Simulation summary

CsAgLi2Sn2S4 [Cm] by PBE0 => volume 30.5 Å³/atom
tetragonal TaRu3 [I4/mmm] by DFT (PBEsol) => volume 14.4 Å³/atom
HfZrSnC [P-6m2] by BEEF-vdW => volume 17.9 Å³/atom
tetragonal Nb2Co [I4/mcm] by r2SCAN meta-GGA => volume 15.4 Å³/atom
monoclinic HgMgZnS2Se [Pm] by DFT (PBEsol) => volume 23.3 Å³/atom
monoclinic Cd2Sn2NAs3 [C2] by SOGGA => volume 23.9 Å³/atom
trigonal SnSiGe2 [P3m1], +2% equibiaxial strain in (0001) by DFT (PBEsol) => volume 25.5 Å³/atom
monoclinic Y5Sc3O4 [C2] by MACE-MPA-0 (machine-learned potential) => volume 18.4 Å³/atom
trigonal TiSi2O6 [P-31m] by vdW-DF2 => volume 9.3 Å³/atom
hexagonal Ba3BPO3 [P63/mmc] by r2SCAN meta-GGA => volume 22.4 Å³/atom; vs experiment: volume = 22.13 Å³/atom (diffraction)
trigonal Cu2In3 [P-3m1] by HSE06 hybrid DFT => volume 19.7 Å³/atom
monoclinic Cs2LaBiTe4 [P2/m] by PBEsol+D3(BJ) => volume 38.7 Å³/atom
rhombohedral SrLa2SnO6 [R-3], -1.5% axial strain in the [11-20] direction by PET-OMat-S (machine-learned potential) => volume 16.1 Å³/atom
α′-Ag3In [Pm-3m], +0.5% axial strain in the [111] direction by LAK (remark: doubtful: the k-mesh, or the interpolation on it, may be too coarse) => volume 20.5 Å³/atom; vs experiment: unstrained Ag3In (Pm-3m): volume = 17.79 Å³/atom (diffraction)
Pt2AuLi3 [P4/mmm], at 3 GPa by r2SCAN meta-GGA => volume 13.5 Å³/atom
tetragonal WZnAl2 [I-4m2] by MS2 => volume 14.4 Å³/atom